First-principles data

formula; symmetry; case; experiment; theory; remark; result
Mg2CdZnTe4; R3m; (11-20) surface, 11.2 Å film; -; optB88-vdW; doubtful: it includes the strain energy of another functional's geometry; E_surf 0.42 J m-2
tetragonal LaScP; I4/mmm, No. 139; (100) slab, 8.3 Å film; -; rev-vdW-DF2; -; calculated bandgap 0.00 eV
cubic RuRhZnSn; F-43m, No. 216; -; -; PET-OMAD-S (machine-learned potential); -; enthalpy of formation -0.33 eV atom⁻¹
monoclinic SnBi2Sb; C2/m, No. 12; -; -; MACE-MPA-0 (machine-learned potential); -; mean atomic volume 32.1 A^3/atom
orthorhombic MnFe2Co2; Fmmm, No. 69; -; -; DFT (PBEsol); -; enthalpy of formation 0.08 eV atom⁻¹
tetragonal MgAg2TiS4; I-4, No. 82; (100) slab, 5.6 Å film; -; r2SCAN+D3(BJ)-ATM; doubtful: it includes the strain energy of another functional's geometry; E_surf 0.53 J m-2
cubic Tl2VF6; Fm-3m, No. 225; -; -; optB86b-vdW+U; -; net magnetic moment μ 0.11 μB/atom
tetragonal Ta4MoW3N4; I4mm, No. 107; -; -; DFT (PBEsol); -; mean atomic volume 12.3 A^3/atom
MnNi3Zn2; P4/mmm; In substituting for Zn, 1 in 8; -; PBEsol+DMFT; -; "largest long-lived d-shell local moment in the paramagnetic state 3.630 μB; largest instantaneous d-shell magnetic moment 3.767 μB"
tetragonal Zr2AuAg; I4/mmm, No. 139; (100) slab, 10.6 Å film; -; DFT (PBEsol); -; WF 3.86 eV
PbSnSe2; P4/nmm; (101) surface, 8.0 Å film; -; HSE03; -; ionisation energy 4.55 eV
Ti3Ni; Pm-3n; Co substituting for Ni, 1 in 8; -; r2SCAN meta-GGA; -; substitution energy E_sub 0.47 eV
orthorhombic In2GaBAs4; Pmm2, No. 25; neutral O interstitial defect (O_i), 32-atom cell, from the pure elements; -; HSE06 hybrid DFT; doubtful: it includes the strain energy of another functional's geometry; energy of formation -2.40 eV
monoclinic Hf3Zr3CN3; Cm, No. 8; substitutional Ta on the Hf site (Ta_Hf) (next to 3 N), 1 in 9; -; MACE-MPA-0 (machine-learned potential); -; substitution energy E_sub 0.82 eV
Ca4Sn2S3O5; Pm; -; -; GAM; doubtful: it includes the strain energy of another functional's geometry; enthalpy of formation -1.70 eV atom⁻¹
monoclinic Hf2TaS4Se2; C2/m, No. 12; ultrathin sheet, 2 layers; -; vdW-DF-cx; -; WF 5.27 eV
alpha-Zn3V2O8; -; -; band gap = 2.96 eV (powder, UV-vis absorption edge with integrating sphere); DSH; -; "calculated largest eigenvalue gap in the neighborhood of the Fermi level 5.654 eV; calculated HOMO-LUMO gap 5.654 eV"
monoclinic PdCu4; C2/m, No. 12; substitutional Ni on the Pd site (Ni_Pd), 1 in 6; -; DFT (PBEsol); -; substitution energy E_sub 0.43 eV
tetragonal NbRh3In2; P4/mmm, No. 123; -; -; optB88-vdW; -; average DOS within approximately ±0.4 eV of the Fermi level 0.558 states/eV per atom
rhombohedral Sn3TeSe8; R-3m, No. 166; ultrathin sheet, 1 layer; -; DFT-LDA; -; ionisation energy 5.82 eV
tetragonal YPt2Cu; P4/mmm, No. 123; neutral Y-on-Cu antisite defect (Y_Cu), 32-atom cell; -; DFT (PBEsol); doubtful; average DOS within approximately ±0.4 eV of the Fermi level 0.261 states/eV per atom
trigonal Si5C3; P3m1, No. 156; (11-20) slab, 4.8 Å film; -; HSE03; doubtful: it includes the strain energy of another functional's geometry; E_surf 1.61 J m-2
Mg3La3Pd2In; P-62m; (10-10) surface, 13.0 Å film; -; r2SCAN meta-GGA; -; WF 2.77 eV
trigonal CeH2P2O6; P-3m1, No. 164; ultrathin sheet, 1 layer; -; TM; -; electron affinity χ 5.26 eV